r2SCAN+rVV10 predicts that InSe on WS2 has an interlayer binding energy of 14.4 meV/Å², a vdW gap width of 3.47 Å and an interface dipole of 0.0228 eV.

r2SCAN+rVV10 gives MgPd(100) on a tetragonal barium titanate (100) substrate (remark: this method failed a lab check: work of separation) a work of separation W_sep of 1.55 J/m².

r2SCAN+rVV10 gives nickel(100) on a bismuth oxyfluoride (001) substrate a minimum distance across the interface d_min of 2.03 Å and an interface dipole of 1.05 eV.

HSE06 hybrid DFT predicts that MgZn4Se5 (space group I-4) has a calculated smallest direct band-gap energy Eg,dir of 2.65 eV and a calculated energy gap including spin-orbit interaction of 2.51 eV.

r2SCAN with HSE06 band edges predicts that the strontium monogermanide/silicon(111) interface has an n-SBH of 0.687 eV and a p-SBH of 0.432 eV.

r2SCAN with independent particles and HSE06's gap predicts that chalcopyrite ZnGeP2 (space group I-42d) (gap: HSE06, wavelength: 589, thickness: 500) has a spread in the absorption edge across light polarizations of 0.08 eV, a linear absorption coefficient at a wavelength of 589 nm of 0.00 per μm, a photovoltaic efficiency limit for an absorber thickness of 500 nm of 11.7 % and an electronic contribution to the relative permittivity at the independent-particle level of 9.95. Measurements on it find an electronic permittivity of 10.07 (chalcopyrite).

r2SCAN+rVV10 gives silver aluminum sulfide (101) on an YAG(110) substrate a minimum distance across the interface d_min of 1.75 Å.

r2SCAN+rVV10 with HSE06 band edges gives boron subarsenide (10-11)/SrBi2O4(100) a barrier height for holes going from B6As to SrBi2O4 of 1.30 eV and a barrier height for electrons going from SrBi2O4 to B6As of 1.16 eV.

HSE06+SOC gives the Zn0.9375Mg0.0625S0.1875Se0.8125/Al0.9375Ga0.0625As0.9375Sb0.0625 heterojunction on GaAs(110) a barrier height for holes going from Zn0.9375Mg0.0625S0.1875Se0.8125 to Al0.9375Ga0.0625As0.9375Sb0.0625 of -0.864 eV, a calculated Eg(Zn0.9375Mg0.0625S0.1875Se0.8125) of 2.44 eV and a calculated Eg(Al0.9375Ga0.0625As0.9375Sb0.0625) of 1.77 eV.

r2SCAN+rVV10 gives magnesium(0001) on a tantalum diboride (0001) substrate, coincidence cell 3 a work of separation W_sep of 3.01 J/m², a minimum distance across the interface d_min of 2.96 Å and a Φ(Mg) − Φ(TaB2) of -1.06 eV.

r2SCAN+rVV10 predicts that Ibam SiS2(010) on P63mc InN(10-10) has a work of separation W_sep of 0.375 J/m², a minimum distance across the interface d_min of 2.94 Å and an interface dipole of -0.835 eV.

r2SCAN+rVV10 with HSE06 band edges gives yttrium scandate (110)/Sr2Sn(100) a barrier height for holes going from YScO3 to Sr2Sn of -3.90 eV and a barrier height for electrons going from Sr2Sn to YScO3 of 1.88 eV.

r2SCAN+rVV10 with HSE06 band edges predicts that a tungsten disulfide/Mo0.75W0.25S2 van der Waals heterostructure (remark: this method failed a lab check: barrier for holes) has a barrier height for holes going from Mo0.75W0.25S2 to WS2 of -0.289 eV.

r2SCAN meta-GGA predicts that TiNb3C4 (space group Pm-3m) has a shear modulus μ of 217 GPa and a modulus of elasticity of 526 GPa.

r2SCAN+rVV10 predicts that LaCd(111) on a La10Si8O3(10-10) substrate has a work of separation W_sep of 1.84 J/m², a minimum distance across the interface d_min of 2.70 Å and a Φ(LaCd) − Φ(La10Si8O3) of 0.589 eV.

r2SCAN+rVV10 predicts that distrontium silicide (001) on a zinc oxide (11-20) substrate, coincidence cell 2 has a work of separation W_sep of 1.39 J/m², a minimum distance across the interface d_min of 2.40 Å and an interface dipole of -1.81 eV.

r2SCAN meta-GGA gives CuGeAs2(001) surface (space group I-42d) a work function of 4.99 eV.

r2SCAN meta-GGA gives Pd7Au3 (space group C2/m) a volume of 15.7 A^3/atom.

r2SCAN+rVV10 gives gold(111) on a MgPSe3(0001) substrate a minimum distance across the interface d_min of 2.99 Å and an interface dipole of 0.862 eV.

r2SCAN+rVV10 gives FeZn (space group P4/mmm) (partner: Al(001), face: (1 0 1)) a r2SCAN+rVV10 work of adhesion Wad with Al(001) of 2.83 J/m².

r2SCAN+rVV10 with HSE06 band edges predicts that neodymium oxychloride (001)/sodium sulfide (111) (remark: 4f levels left out) has a barrier height for holes going from NdOCl to Na2S of -3.15 eV and a barrier height for electrons going from Na2S to NdOCl of -0.794 eV.

r2SCAN+rVV10 predicts that samarium(0001) on a LaMg2(111) substrate has a work of separation W_sep of 2.07 J/m², a minimum distance across the interface d_min of 3.35 Å and a Φ(Sm) − Φ(LaMg2) of -0.450 eV.

r2SCAN meta-GGA predicts that a Nb0.6Zr0.4O2.3/4H-SiC gate stack (remark: a learned potential made the glass) has an insulator density of 4.06 g/cm^3 and an ε∞ of the gate dielectric of 3.93.

r2SCAN+rVV10 predicts that strontium fluoride (111) on a KAgO(110) substrate has a work of separation W_sep of 0.318 J/m², a minimum distance across the interface d_min of 2.55 Å and an interface dipole of 0.776 eV.

r2SCAN+rVV10 predicts that iron diarsenide (010) on a copper gallium diselenide (103) substrate has a work of separation W_sep of 0.793 J/m², a minimum distance across the interface d_min of 2.38 Å and an interface dipole of -0.460 eV.

r2SCAN+rVV10 with HSE06 band edges gives magnesium fluoride (110) covered by Hf3Si2(100) (remark: this method failed a lab check: a barrier's change between two metals on one substrate) an n-SBH of 1.97 eV and a p-SBH of 7.66 eV.

r2SCAN+rVV10 with HSE06 band edges gives the yttrium orthovanadate (110) (zircon structure)–gold(111) interface an n-SBH of 0.741 eV.

r2SCAN+rVV10 with HSE06 band edges gives InGaP2(100) [zincblende (110)]/zinc selenide (110) a barrier height for holes going from InGaP2 to ZnSe of 0.586 eV and a barrier height for electrons going from ZnSe to InGaP2 of 0.0245 eV.

r2SCAN+rVV10 predicts that P-6m2 WC(10-10) on R3m GeTe(11-20) has a minimum distance across the interface d_min of 2.00 Å and an interface dipole of 0.796 eV.

r2SCAN meta-GGA predicts that eta2-CuAl (space group C2/m) has a shear modulus μ of 79 GPa and a modulus of elasticity of 196 GPa. Experimentally, CuAl (C2/m) has a Young's modulus of 155 GPa.

r2SCAN+rVV10 gives Im-3m W(110) on I4/mmm TiAl3(112), fit 4 a work of separation W_sep of 4.48 J/m², a minimum distance across the interface d_min of 2.52 Å and a Φ(W) − Φ(TiAl3) of 0.628 eV.

r2SCAN+rVV10 gives LuNiBC (space group P4/nmm) a r2SCAN+rVV10 work of adhesion to MgO(001) of 0.57 J/m².